Simulation summary

## GeO₂ doped to 10^15.5 cm⁻³ with gallium, grown at 950 °C in 10^0 bar of hydrogen with the anion chemical potential a fraction 1 of the way from the anion-poor to the anion-rich limit, and subsequently annealed at 950 °C
VASP (PBEsol) results
remark: hydrogen from H2 or its compound with the anion, whichever gives it the lower chemical potential
Fermi level at 300 K: 0.246 eV
log10 concentration at the solubility limit (at./cm³): 20.59
thermodynamic supersaturation: -1.89 eV

## CdI in C2/m, No. 12, (110) slab
r²SCAN+D4 results
surface energy γ: 0.16 J/m^2

## 4H-SiC, B-on-Si substitution
a hydrogen-like model (on r²SCAN's band mass) results
remark: a hydrogen-like estimate
acceptor energy level E_A measured from the top of the valence band: 0.16 eV
deepest defect energy level (above the VBM or below the CBM, whichever is closer): 0.16 eV

## Ba5Nb2O10 in C2, gap: HSE06, wavelength: 589, thickness: 500
r²SCAN with independent particles and HSE06's gap results
spread of the absorption onset energy E_onset between polarisations: 0.12 eV
α(589 nm): 0.00 per μm
theoretical maximum solar cell efficiency for a film 500 nm thick: 0.0 %
IPA optical dielectric constant: 4.23
Abbe number: 28.1

## AcIr4B4 in P42/n
r2SCAN results
formation energy: -0.58 eV per atom

## Ca3Cu2P2S in P63/mmc
r²SCAN+rVV10 results
cell volume per atom: 19.4 A^3/atom

## Mg(pyrazine)[Pt(CN)4]
r²SCAN-D4 results
host–guest binding energy for SO₂: 67.7 kJ/mol
host–guest binding energy for CO₂: 40.6 kJ/mol
diameter of the largest free sphere (D_f): 4.1 angstrom
pore volume fraction: 53.4 %

## Be₂Cu₂Rh in P2/m, No. 10, (001) slab
PET-MAD results
MLIP transition-state energy for N₂ dissociation on MLIP-relaxed structures: 1.13 eV
ΔE_ads of undissociated N₂ (relaxed and computed with an ML potential): -0.26 eV
machine-learned force field (MLFF) energy of side-by-side N₂ dissociation products at MLFF-optimized geometries: -1.21 eV

## AlYO₃ perovskite
r2SCAN results
calculated density: 5.35 g/cm3
E_compound − E_competing phases: -2 meV atom⁻¹
cohesive energy E_c: 6.89 eV per atom
observed: density 5.37 g/cm³ (perovskite, single crystal)

## CsNi4S4 in Cmmm
PBE results
formation energy: -0.52 eV per atom

## Be₄Hf₃H in Imm2, No. 44
r2SCAN results
cell volume per atom: 12.8 A^3/atom

## Al₄W₂Ca in I4/mmm, No. 139, (211) slab
r2SCAN results
surface energy γ: 1.90 J/m^2

## SnO₂ doped to 10^15.8 cm⁻³ with gallium, grown at 1300 °C in 10^0 bar of hydrogen with the anion chemical potential a fraction 0.9 of the way from the anion-poor to the anion-rich limit, and subsequently annealed at 1000 °C
HSE (33% exact exchange) defect energies in mass-action equations results
remark: hydrogen from H2 or its compound with the anion, whichever gives it the lower chemical potential
Fermi level at 300 K: 1.02 eV
log10 concentration at the solubility limit (at./cm³): 18.68
thermodynamic supersaturation: -0.858 eV

## FeB-type YPt in Pnma, (110) surface
r²SCAN+rVV10 results
surface energy γ: 1.56 J/m^2

## Ru₂CsP₂ in I4/mmm, No. 139, (001) slab
PBE results
work function φ: 1.00 eV

## Ca₃AsN in Im3̄, No. 204
PBEsol results
cell volume per atom: 20.8 A^3/atom
observed: Ca3AsN (Pnma): volume 21.54 Å³/atom (diffraction)